First-principles data

Ba4Ir6O19 (I23) by r2SCAN+rVV10 → volume per atom 14.3 Å^3/atom
ordered GaSb0.25P0.75 (P63mc, hexagonal) by r2SCAN+rVV10 → ρ 4.67 g cm⁻³, signed distance to the hull of all other phases (positive above) 53 meV per atom, cohesive energy Ec 3.58 eV atom⁻¹
α-yttrium dicarbide by r2SCAN → ρ 4.49 g cm⁻³, signed distance to the hull of all other phases (positive above) 53 meV per atom, cohesive energy Ec 6.81 eV atom⁻¹, D(EF) 0.25 per eV per atom; vs observed: density = 4.528 g/cm³ (CaC2 type), cohesive energy = 6.81 eV per atom (tetragonal, atomization energy from thermochemical data at 298 K)
CaY2AlO5Cl (P4/nmm) by r2SCAN+rVV10 → formation energy -3.50 eV atom⁻¹
IrYO3 (Pnma, orthorhombic) by HSE06 → net spin moment 0.00 Bohr magnetons per atom
KNaTa2O6 (R3m) by HSE06 → theoretical bandgap 3.78 eV
Al3Nb2Sc (Cmmm, orthorhombic), (010) surface plane by r2SCAN → surface energy γ 1.48 J m-2
Cr3Tl2O12 (C2/c, monoclinic) by r2SCAN+U → formation energy -1.30 eV atom⁻¹
ThSiO4 (I41/amd) by r2SCAN → bulk elastic modulus 177 GPa
RbCsTe (F-43m, cubic) by r2SCAN+rVV10 → net spin moment 0.00 Bohr magnetons per atom
ReB2-type ruthenium diboride (P63/mmc, hexagonal) by r2SCAN → modulus of rigidity 191 GPa, modulus of elasticity 476 GPa; vs observed: RuB2 (Pmmn): Young's modulus = 366 GPa (polycrystal, nanoindentation)
In2Nb6P3S6 (P-62m) by r2SCAN, for its lowest face → surface energy 0.06 J m-2, work function Φ 4.29 eV
V7Nb3O20 (Cm, monoclinic) by r2SCAN → ρ 5.04 g cm⁻³, cohesive energy Ec 6.38 eV atom⁻¹, D(EF) 0.08 per eV per atom
bismuth tin oxide (Cc, monoclinic) by r2SCAN → volume per atom 14.1 Å^3/atom
V5FeCoN7 (P3m1, trigonal), (0001) surface plane by r2SCAN → surface energy γ 2.16 J m-2
Al3AgP2Te2 (P-4m2, tetragonal), face: (0 0 1) by r2SCAN+rVV10, with faces that a learned potential relaxed and DFT didn't → 5 nm particle formation energy from slabs optimized with a machine learning potential rather than DFT -0.366 eV atom⁻¹
CrMg4LiF12 (P21212, orthorhombic) by r2SCAN → formation energy -3.60 eV atom⁻¹
PaLi2Br6 (Pnnm, orthorhombic) by r2SCAN+rVV10 → ρ 4.71 g cm⁻³, signed distance to the hull of all other phases (positive above) 15 meV per atom, cohesive energy Ec 3.82 eV atom⁻¹
CoScC2 (Amm2, orthorhombic) by r2SCAN → formation energy -0.35 eV atom⁻¹
Mo2TiB4 (Immm, orthorhombic), H in an interstitial position (H_i) by r2SCAN → net spin moment change of the simulation cell after inserting one hydrogen atom 0.00 Bohr magnetons
Ti2ScBa3O9 (Cmcm, orthorhombic) by r2SCAN → site magnetic moment (max.) 0.44 Bohr magnetons, μ0M 0.00 T, lowest energy among non-FM spin configurations, referenced to FM -2.5 meV per magnetic atom
Ni5Cr2O8 (P-1) by r2SCAN+U → formation energy -1.56 eV atom⁻¹
Sc4LaS6 (Cmcm, orthorhombic) by r2SCAN → volume per atom 19.9 Å^3/atom
Al2Cu2TeS3 (C2, monoclinic) by a fit to the RPA's screening (on r2SCAN's bands) → range-separation parameter of the model dielectric function 1.26 Å⁻¹